Simulation summary

| formula | symmetry | case | functional | calculated band gap [eV] | measured |
|---|---|---|---|---|---|
| CdAl4As4S | R3m | - | HSE | 2.30 | - |
| TiMoSeTe3 | P3m1 | - | rVV10 | 0.00 | - |
| Pb2SiGe3 | Imm2 | - | HSE | 0.00 | - |
| L12 TaRh3 | - | -2.4% uniaxial strain along [110] | mTASK | 0.00 | - |
| MoO2Cl2 | Pmc21 | - | HSE | 3.24 | - |
| YAuNiGe2 | I-4m2 | - | LDA | 0.00 | - |
| Mg2ZnO3 | P21/m | - | DD-RSH-CAM | 6.74 | - |
| Y6N3S2O | C2/m | - | HSE12s+SOC | 0.00 | - |
| zinc-blende CdTe | - | +3% uniaxial strain along [001], other dimensions held | HSE | 1.38 | unstrained CdTe (F-43m): band gap = 1.45 eV (298 K) |
| GaSi3C3N | Pm | - | HSE | 3.60 | - |
| Li3SbS4 | I-42m | - | HLE17 | 2.50 | - |
| Ti2CrMo3 | R-3m | - | HSE | 0.00 | - |
| MnCdSe2 | R-3m | - | HSE | 0.00 | - |
| SnSi3 | Pmma | -2% uniaxial strain along [001] | HSE | 0.00 | - |
| WRuCu2 | Amm2 | - | HSE | 0.00 | - |
| Cs4Sr4AsPBi2 | I4mm | - | HSE | 1.49 | - |
| Fe2CoGe | P4/mmm | +1% biaxial strain in the (100) plane | HSE | 0.00 | - |
| SnSeS4 | P2/m | at 4 GPa | r2SCAN+rVV10 | 1.01 | - |
| Ba2LaTaO6 | R-3 | -1% biaxial strain in the (0001) plane | HSEsol | 5.14 | - |
| ZnScTlSSe3 | P1 | - | r²SCAN | 1.39 | - |
| delafossite AgAlO2 | R-3m | +1% biaxial strain in the (0001) plane | DD-RSH-CAM | 3.43 | unstrained AgAlO2 (3-layer polytype, R-3m): band gap = 3.2 eV (powder, diffuse reflectance) |
| WZnAl2 | I-4m2 | - | WC+SOC | 0.00 | - |
| InAl2GaAs2Sb2 | Pm | +0.75% biaxial strain in the (010) plane | HISS+SOC | 0.87 | - |
| Sr3Ti2ZrO9 | P-3m1 | - | HSE | 3.75 | - |
| Re3FeB4 | Pm | - | AM05 | 0.00 | - |
| SrLaSi4 | I-4m2 | - | HSE | 0.00 | - |
| α-quartz SiO2 | P3221 | - | PBEsol0 | 8.44 | band gap = 9.0 eV (quartz, approximate) |
| RbNiSe2 | I-4m2 | - | LDA | 0.00 | - |
| BeIn2SiN4 | I-42m | - | HSE | 2.53 | - |
| Ba2HfS2Te2 | I4/mmm | - | revM06 | 2.24 | - |
| BaZr2As2 | I4/mmm | - | HSE | 0.00 | - |
| K2PbSTe | P21/m | +3.6% shear strain between [100] and [010] | PBEsol+D3(BJ) | 1.10 | - |